[GGA-PBEsol] rhombohedral MnRu₂Li in #166: cell volume per atom = 11.8 A^3/atom
[LDA] Rb2IrBr5 in P4/mmm: cell volume per atom = 30.8 A^3/atom
[HSE] cubic Pb₂RuBiO₆ in #225: cell volume per atom = 14.7 A^3/atom
[GGA-PBEsol] tetragonal Mg₅PrY₂ in #139: cell volume per atom = 25.7 A^3/atom
[GGA-PBEsol] tetragonal La₂Ir₃RhGe₄ in #115, at 5 GPa: cell volume per atom = 17.8 A^3/atom
[GGA-PBEsol] orthorhombic PdSn₄ in #68, +3% uniaxial strain along [100]: cell volume per atom = 23.8 A^3/atom; vs expt.: unstrained PdSn4 (Ccce): volume 23.55 Å³/atom (diffraction)
[r2SCAN+rVV10] trigonal Sn₈SiC₇ in #156, at 2 GPa: cell volume per atom = 17.0 A^3/atom
[PET-OMat-S (machine-learned potential)] cubic MgNbRuAl in #216: cell volume per atom = 15.8 A^3/atom
[PET-OMAD-S (machine-learned potential)] HfSiO4 in I41/amd, -0.75% uniaxial strain along [110]: cell volume per atom = 10.7 A^3/atom; vs expt.: unstrained HfSiO4 (I41/amd): volume 10.73 Å³/atom (diffraction)
[LDA] cubic HfZrMn₄ in #216, spins parallel: cell volume per atom = 13.3 A^3/atom
[SevenNet-l3i5+D3(BJ) (machine-learned potential)] monoclinic Si₅GeN₈ in #9: cell volume per atom = 10.8 A^3/atom
[PET-OMat-S (machine-learned potential)] monoclinic Pb₃GeO₈ in #3: cell volume per atom = 13.1 A^3/atom
[GGA-PBEsol] orthorhombic Ta₃Nb₃W₄Mo₄ in #38, Amm2 order with 50% unlike pairs: cell volume per atom = 16.3 A^3/atom
[SevenNet-l3i5 (machine-learned potential)] cubic Ti₆IrPt in #200: cell volume per atom = 16.0 A^3/atom
[LDA] trigonal In₃Se₂S in #156, at 3 GPa: cell volume per atom = 25.5 A^3/atom
[PET-OMat-S (machine-learned potential)] monoclinic Pb₄Sn₄S₂Te₅Se in #10: cell volume per atom = 31.3 A^3/atom